Ca<sub>2</sub>AgSbS<sub>4</sub> in Imma, no. 74, Imma chemical order, 46% hetero-pairs / DFT (r2SCAN) / density 4.062 g/cm³ / mean distance to the nearest neighbour 2.789 Å / lattice constant a 7.896 Å / lattice constant b 8.066 Å / lattice constant c 11.25 Å
lead silicide (PbSi<sub>3</sub>) in P-4m2, no. 115 / DFT (r2SCAN) / bulk modulus 70 GPa
Sc<sub>4</sub>SnC<sub>2</sub>Se in P-6m2, no. 187 / PET-OMat-S (machine-learned potential) / shear modulus (Hill average) 69.29 GPa / Young's modulus (Hill average) 168.1 GPa / elastic constant C11 203.8 GPa / elastic constant C12 50.44 GPa / elastic constant C13 40.84 GPa / elastic constant C33 206.6 GPa
ScNiNS in P4/mmm, no. 123 / mBEEF / formation energy -0.90 eV per atom
CCl<sub>3</sub>F<sub>3</sub>Si in C2/m, no. 12, 1.5 GPa / r²SCAN+D3(BJ) / volume 18.4 Å³ per atom [experiment: CCl3F3Si (C2/m) at ambient pressure: volume 21.24 Å³/atom (diffraction)]
Cd2Zn4STe2Se3 in Cm, -1% biaxial strain in the (001) plane / Stillinger-Weber (force field) / energy relative to the unstrained cell 2.163 meV/atom / mean in-plane stress, positive in tension -1.359 GPa
Fe3CoPtNi7 in Pmmm / v2-sregTM / net magnetic moment 1.31 μB per atom
indium sulfide (In<sub>6</sub>S<sub>7</sub>) in P2<sub>1</sub>/m, no. 11, +1.5% biaxial strain parallel to (001) / DFT (r2SCAN) / lattice constant a 9.307 Å / lattice constant b 3.967 Å / lattice constant c 17.13 Å / density 4.908 g/cm³ / mean distance to the nearest neighbour 2.604 Å / shortest distance from In to its first shell of neighbours 2.522 Å [experiment: In6S7 (P21/m): a = 9.09, b = 3.887 Å (crystal structure determination, on the paper's own axes)]
Mo-Nb-W-Ag compound Mo<sub>3</sub>NbW<sub>2</sub>Ag<sub>2</sub> in Pmm2, no. 25, 3 GPa / HSE12 (remark: doubtful: it relaxed to a cell whose proportions differ from the given one's by over 8%) / density of states within about 0.2 eV of the Fermi level 0.578 states/eV per atom
W-Ni compound WNi<sub>7</sub> in P-6m2, no. 187, ε = +3% along [1-100], all other strain components zero / DFT (r2SCAN) / computed band gap 0.00 eV
Cd<sub>2</sub>SnSSe<sub>2</sub> in P-3m1, no. 164 / DFT (r2SCAN) / density 6.279 g/cm³ / mean distance to the nearest neighbour 2.836 Å / lattice constant a 4.053 Å / lattice constant c 9.917 Å / mean distance from the Cd site to its 6 nearest neighbours 2.816 Å
tungsten titanium chromium carbide (WTiCrC<sub>3</sub>) in P-6m2, no. 187, P-6m2 chemical order, 14% hetero-pairs / DFT (r2SCAN) / volume 9.8 Å³ per atom
Ba8Cu3Ag3Zn2 in P1 / hybrid DFT (HSE06) / volume 36.9 Å³ per atom
PrVOSe<sub>2</sub> in C2/m, no. 12, -1% biaxial strain parallel to (001) / DFT (r2SCAN) / net magnetic moment 0.80 μB per atom
wolframite-type NiWO<sub>4</sub>, -2% biaxial strain parallel to (010) / DFT (r2SCAN) / largest spin moment on one atom 1.655 μB / median energy of the optical transitions 5.835 eV / energy relative to the unstrained cell 8.508 meV/atom / mean in-plane stress, positive in tension -6.261 GPa [experiment: unstrained NiWO4 (P2/c): ordered moment 2.25 μB (single crystal, for Ni, single-crystal neutron diffraction)]
Y-Ni-Ga compound YNi<sub>2</sub>Ga in P6<sub>3</sub>/mmc, no. 194 / DFT (r2SCAN) / lattice constant a 4.111 Å / lattice constant c 8.911 Å / density 7.029 g/cm³ / mean distance to the nearest neighbour 2.509 Å
cesium rubidium manganese oxide (Cs<sub>2</sub>RbMnO<sub>4</sub>) in Imm2, no. 44, uud spin arrangement / TASK / largest spin moment on one atom 1.929 μB
RuPN in P2<sub>1</sub>/c, no. 14 / PET-OMat-S (machine-learned potential) / formation energy -0.12 eV per atom
yttrium palladium germanide (YPd<sub>2</sub>Ge<sub>2</sub>) in P4/nmm, no. 129 / hybrid DFT (HSE06) / computed band gap 0.00 eV
Ti-W-Re compound TiW<sub>2</sub>Re<sub>4</sub> in I4mm, no. 107 / SCAN+rVV10 / volume 14.9 Å³ per atom
MoTaSeTe<sub>3</sub> in P3m1, no. 156 / rVV10 / density of states within about 0.4 eV of the Fermi level 0.480 states/eV per atom / spin polarisation near the Fermi level -1.66 % / largest spin moment on one atom 0.193 μB
iron silicide (Fe<sub>5</sub>Si<sub>7</sub>) in I4mm, no. 107, -2% biaxial strain parallel to (001) / DFT (PBEsol) (remark: doubtful) / energy relative to the unstrained cell 9.205 meV/atom
wadsleyite (Mg2SiO4) in Imma, at 5 GPa / DFT (r2SCAN) / median energy of the optical transitions 13.78 eV
In4AlP3SbAs in P1 / DFT-LDA / computed band gap 0.00 eV